First-principles data

Tl2Ga2SSe3 (P3m1) by r2SCAN+D3(BJ)-ATM → hole effective mass (harmonic mean over directions) 0.187 m₀
CsYHgSe3 (Cmcm), -1% isotropic strain within the (001) plane by HSE06@PBE → calculated minimum direct energy gap 2.303 eV; vs experiment: unstrained CsYHgSe3 (Cmcm): band gap 2.54 eV (single crystal, (001) face, single-crystal optical absorption)